PET-OMat-S (machine-learned potential) predicts that In3Ga3Al2Sb8 [P3m1] has a Voigt–Reuss–Hill shear modulus of 21.89 GPa, a Young's modulus (Voigt–Reuss–Hill average) of 55.82 GPa, an elastic constant C11 of 71.88 GPa, an elastic constant C12 of 29.80 GPa, an elastic constant C13 of 20.59 GPa and an elastic constant C33 of 86.26 GPa.

PBE gives Sc2O2Te [I4/mmm] an E_f of -2.74 eV atom⁻¹.

LDA gives GeSiO4 [C2] (+0.75% biaxial strain in the (001) plane) (remark: doubtful) a directional harmonic mean hole mass ⟨1/mh*⟩⁻¹ of 4.553 m_e.

r2SCAN gives 8H-zinc sulfide a volume per atom of 19.6 Å³/atom. Experimentally, it has a volume of 19.71 Å³/atom (8-layer polytype, diffraction).

MACE-MPA-0 (machine-learned potential) predicts that cubic barium zirconate [Pm-3m] has a volume per atom of 15.4 Å³/atom. In the lab, it shows a volume of 14.73 Å³/atom (diffraction).

PBE gives WMo [Cmme] (ε_biax = +1% in the (010) plane) a maximum distance from Mo to its first-shell neighbors of 2.775 Å and a strain perpendicular to the (010) plane of -0.880 %.

LDA (VWN) predicts that iron distannide [Fmmm] has a N(E) within ~0.4 eV of EF of 0.640 states/eV per atom and a largest single-site spin moment (m_max) of 1.738 Bohr magnetons. Experimentally, FeSn2 (tetragonal, I4/mcm) has an ordered moment of 1.6 μB (for Fe, neutron diffraction).

HSE06@PBE gives LiLaW2Se8 [I-4] a calculated bandgap of 1.17 eV.

GFN1-xTB (tight binding) gives gallium phosphide (uniaxially strained by +2% along [110]) a volume per atom of 22.7 Å³/atom. Measurements on unstrained GaP (F-43m) find a volume of 20.24 Å³/atom (diffraction).

SevenNet-0+D3(BJ) (machine-learned potential) gives orthorhombic tridymite (SiO2) [C2221] (+3% uniaxial strain along [010]) a volume per atom of 15.0 Å³/atom. Experiment gives unstrained SiO2 (C2221) a volume of 15.08 Å³/atom (diffraction).

r2SCAN+rVV10 gives Pt2Ni2GeSi [Cm] (fixed Pt2Pd2GeSi cell) a N(E) within ~0.4 eV of EF of 0.444 states/eV per atom.

LDA predicts that Pd2NiCd [Pmm2] has a calculated bandgap of 0.00 eV.

PBE gives InGaScAs3 [P3m1] a calculated smallest valence-to-conduction band gap at the same k-point of 0.222 eV.

PET-MAD-S 1.6 (machine-learned potential) gives rock-salt HfC [Fm-3m] a volume per atom of 12.5 Å³/atom.

MEAM (force field) gives L12 FeNi3 [Pm-3m] (remark: without LO-TO splitting) a maximum zone-center phonon frequency (no LO-TO splitting) of 305 1/cm.

HSE03 gives PtSe [Fm-3m] a calculated bandgap of 0.00 eV.